Simulation summary

silver gallium selenide (AgGaSe<sub>2</sub>) (space group Pmn2<sub>1</sub>, #31) by PET-OMat-S (machine-learned potential) -> volume 26.3 Å³ per atom [experimental value: AgGaSe2 (I-42d): volume 24.42 Å³/atom (diffraction)]
RuCuAl2 (space group P4/mmm) by HSEsol -> volume 12.9 Å³ per atom
MgAg2SiSSe3 (space group Cm) by GGA-PBEsol -> volume 23.6 Å³ per atom
Y<sub>2</sub>P (space group P4/nmm, #129) by DFT-LDA -> volume 21.9 Å³ per atom
Mg<sub>6</sub>Pd<sub>4</sub>ZnCdSi<sub>4</sub> (space group Cm, #8) by GGA-PBEsol -> volume 16.7 Å³ per atom
Ti2CoNiGe2 (space group Pmc21) by r2SCAN meta-GGA -> volume 13.6 Å³ per atom
WSe<sub>3</sub>O<sub>12</sub> (space group C2, #5), [001] axis strained uniaxially by +2% by HSE06 hybrid DFT -> volume 9.6 Å³ per atom
NaIn<sub>2</sub>Br<sub>3</sub> (space group C2/c, #15), 56% unlike-species pairs, C2 ordering by GGA-PBEsol (remark: doubtful: it relaxed to a cell whose proportions differ from the given one's by over 8%) -> volume 31.6 Å³ per atom
CoTi<sub>2</sub>S<sub>4</sub> (space group C2/m, #12), under 6 GPa pressure by PET-OMat-S (machine-learned potential) -> volume 14.7 Å³ per atom
NbGeAs (space group P4/nmm, #129) by r2SCAN meta-GGA -> volume 17.0 Å³ per atom
trigonal Hf3 S1 Se1 Te4 (space group P3m1) by rev-vdW-DF2 -> volume 27.7 Å³ per atom
NbMo2CrN4 (space group P3m1), P3m1 order with 9% unlike pairs by r2SCAN meta-GGA -> volume 9.7 Å³ per atom
InAl<sub>3</sub>As<sub>2</sub>P<sub>2</sub> (space group P3m1, #156), [11-20] axis strained uniaxially by -1% by PET-OMAD-S (machine-learned potential) -> volume 22.8 Å³ per atom
RuIr (space group P-3m1, #164), (0001) in-plane biaxial strain of -2% by SCAN -> volume 13.1 Å³ per atom
InSiTe<sub>3</sub> (space group P-31m, #162), (0001) in-plane biaxial strain of +0.5% by rev-vdW-DF2 -> volume 31.4 Å³ per atom
TiS2 (space group R-3m), at 4 GPa by BEEF-vdW -> volume 19.6 Å³ per atom [experimental value: TiS2 (C2/m) at ambient pressure: volume 39.12 Å³/atom (diffraction)]
Sc<sub>6</sub>TeSe (space group Amm2, #38), (001) in-plane biaxial strain of +2% by PET-OMAD-S (machine-learned potential) -> volume 22.2 Å³ per atom
CrIr<sub>3</sub> (space group Pm-3m, #221), [111] axis strained uniaxially by +1.5% by GGA-PBEsol -> volume 13.6 Å³ per atom
Sc3VC2P2 (space group P-3m1) by PET-MAD-S 1.6 (machine-learned potential) -> volume 14.3 Å³ per atom
tin ditelluride (SnTe<sub>2</sub>) (space group P-3m1, #164) by rev-vdW-DF2 -> volume 31.3 Å³ per atom
Hf<sub>3</sub>Ga<sub>5</sub> (space group Pmmm, #47) by r2SCAN meta-GGA -> volume 17.5 Å³ per atom
V<sub>2</sub>CrC<sub>2</sub> (space group Cmc2<sub>1</sub>, #36) by SevenNet-l3i5 (machine-learned potential) -> volume 9.5 Å³ per atom
Sc2Co3Sn2 (space group R3m) by GGA-PBEsol -> volume 16.0 Å³ per atom
C<sub>4</sub>O<sub>2</sub>Se<sub>4</sub> (space group P2<sub>1</sub>/c, #14), under 1.5 GPa pressure by rVV10 -> volume 17.4 Å³ per atom
AgCu<sub>2</sub>Al<sub>3</sub>In (space group Amm2, #38) by PET-OMAD-S (machine-learned potential) -> volume 15.7 Å³ per atom
Cs<sub>3</sub>RbI<sub>4</sub> (space group Im-3m, #229) by SCAN -> volume 47.3 Å³ per atom
Ru4PtNi (space group Pm), Pm order by MACE-MPA-0 (machine-learned potential) -> volume 13.7 Å³ per atom
PbCdSnTe<sub>3</sub> (space group P3m1, #156) by PET-OMAD-S (machine-learned potential) -> volume 30.3 Å³ per atom
Y<sub>2</sub>AuCu (space group Pmc2<sub>1</sub>, #26) by HSEsol -> volume 22.4 Å³ per atom
gamma-Cu<sub>3</sub>Sn (space group Fm-3m, #225) by HSE06 hybrid DFT -> volume 14.5 Å³ per atom [experimental value: Cu3Sn (Cmcm): volume 14.27 Å³/atom (293 K, diffraction)]
CO2 (space group P42/mnm) by HSE06+D3 (remark: doubtful: two programs disagree under rVV10) -> volume 15.1 Å³ per atom [experimental value: CO2 (Pa-3): volume 14.82 Å³/atom (150 K, diffraction)]
Zn3Ga2Se6 (space group R3), +1% biaxial strain in the (10-10) plane by PET-MAD-S 1.6 (machine-learned potential) -> volume 24.3 Å³ per atom